{"formula": "wurtzite aluminum nitride", "case": "+1% [1-100] uniaxial strain", "xc": "MEAM (force field)", "atomic volume [Å^3/atom]": 10.5, "experiment": "unstrained AlN (P63mc): volume 10.43 Å³/atom (diffraction)"}
{"formula": "Ga", "sg": "Cmce", "xc": "MACE-MPA-0 (machine-learned potential)", "atomic volume [Å^3/atom]": 20.2, "experiment": "volume 19.59 Å³/atom (diffraction)"}
{"formula": "rhombohedral BiSb3Se6", "sg": "R3m", "xc": "PET-OMat-S+D3(BJ) (machine-learned potential)", "atomic volume [Å^3/atom]": 26.9}
{"formula": "rhombohedral HfNi2Sn2Zr", "sg": "R3m", "xc": "MACE-MPA-0 (machine-learned potential)", "atomic volume [Å^3/atom]": 19.1}